1. CdZnO2 (R3m), under an applied pressure of 8 GPa: PBEsol (remark: without LO-TO splitting) maximum zone-center phonon frequency (no LO-TO splitting) 593 cm-1
2. NbMoTiVSi4 (Pmm2), -1.2% biaxial strain in the (010) plane: LDA cell volume per atom 14.0 Å³/atom
3. Ga4SeS3 (P3m1), +1.5% biaxial strain in the (0001) plane: PBE+D3(BJ) cell volume per atom 22.7 Å³/atom
4. Bi2Sb4Se2Te7 (Cm): PBE+D3(BJ) cell volume per atom 31.1 Å³/atom
5. α-scandium: MACE-MPA-0 (machine-learned potential) cell volume per atom 24.3 Å³/atom; vs lab value: volume = 24.81 Å³/atom (diffraction)
6. Ga2AlP2Sb (P3m1): HSE06 theoretical band gap 0.73 eV
7. Ga2Al2SbAs3 (Fmm2), at 3 GPa: GLLB-SC theoretical band gap 1.30 eV
8. ZrTe2 (zirconium ditelluride) (P-3m1): r2SCAN+rVV10 lowest zone-centre optic mode frequency (negative when imaginary) 103.4 cm-1
9. Hf6Co8Ni8P7 (Fm-3m): PBE maximum local spin moment 0.000 μ_B
10. Ti2MoCo (P2/m): PBE DOS near E_F (about ±0.2 eV) 1.013 states/eV per atom, Fermi-surface average of v_F 2.903 10⁵ m/s
11. Hf2TiSnO8 (P-42m): MACE-MPA-0 (machine-learned potential) cell volume per atom 11.0 Å³/atom
12. MgRu6As2P2 (Amm2): r2SCAN DOS near E_F (about ±0.4 eV) 0.573 states/eV per atom
13. ZnP4 (zinc tetraphosphide) (P41212), under uniaxial strain of +1.2% in the [100] direction: PBEsol (remark: doubtful) CBM effective mass 0.53 m_e
14. La2AuO4 (I4/mmm): PBEsol enthalpy of formation -2.56 eV/atom
15. LaLuAl2O6 (I-42m): PBEsol cell volume per atom 10.3 Å³/atom
16. Mo2TiN3 (P-3m1), under an applied pressure of 1.5 GPa: PBE theoretical band gap 0.00 eV
17. TaSiC2 (P63mc): MACE-MPA-0 (machine-learned potential) enthalpy of formation 0.04 eV/atom
18. NbP (niobium phosphide) (I41md): r2SCAN cell volume per atom 15.9 Å³/atom
19. NaFeO2 (C2/m): vdW-DF2 (remark: doubtful: the gap is so narrow that the bands may be crossed or inverted) theoretical band gap 0.13 eV
20. TlInAs2 (P4/mmm): LDA cell volume per atom 23.8 Å³/atom
21. Pb2HfZrO6 (R3m), under uniaxial strain of +1% in the [11-20] direction: PBE theoretical minimum vertical band gap 3.024 eV
22. Ba3CaMn4O12 (P-3m1): rSCAN (remark: not the ground state) net magnetic moment μ 0.60 Bohr magnetons per atom
23. W2AuAl5 (P4/mmm), +1% (001) biaxial strain: PBE strain component in the direction normal to (001) -0.586 %
24. Ge2SSe (Amm2): LDA hole effective mass (harmonic mean over directions) 0.111 m_e
25. half-Heusler YPdBi (F-43m): PET-OMat-S (machine-learned potential) polycrystalline P-wave velocity 3.762 km/s, shear sound speed (polycrystalline) 2.098 km/s, Θ_D (elastic) 236.4 K
26. MgZnSn2O6 (Pm), under uniaxial strain of +0.5% in the [010] direction: rigid-ion Morse (force field) cell volume per atom 11.7 Å³/atom
27. Ba2GaTaO6 (P4/mmm): PBE cell volume per atom 13.7 Å³/atom
28. BiSb3Se3Te3, free-standing 2D crystal, uniaxial strain of +3% in the sheet plane, transverse to the shortest primitive vector: PBEsol in-plane strain perpendicular to the loading direction -0.750 %
29. NaCuCdTe2 (P-4m2): SCAN CBM effective mass 0.08 m_e
30. Si (C2/m): spline MEAM (force field) Θ_D (elastic) 454.4 K; vs lab value: Si (Fd-3m): Debye temperature = 645 K (compiled low-temperature limit)
31. InGaTe2 (C2/m): PBE (remark: doubtful: it relaxed to a cell whose proportions differ from the given one's by over 8%) cell volume per atom 28.3 Å³/atom
32. A15 V3Si (Pm-3n), +1% biaxial strain in the (111) plane: PBEsol lowest zone-centre optic mode frequency (negative when imaginary) 117.0 cm-1